DFT results

Task: estimate the GW (G0W0 from PBE) result for 4H-carborundum ((0001)-plane biaxial strain: +1%, cell clamped out of plane).
Answer: computed E_gap 3.06 eV
Measurements on unstrained SiC (4H polytype, P63mc) find a band gap of 3.26 eV.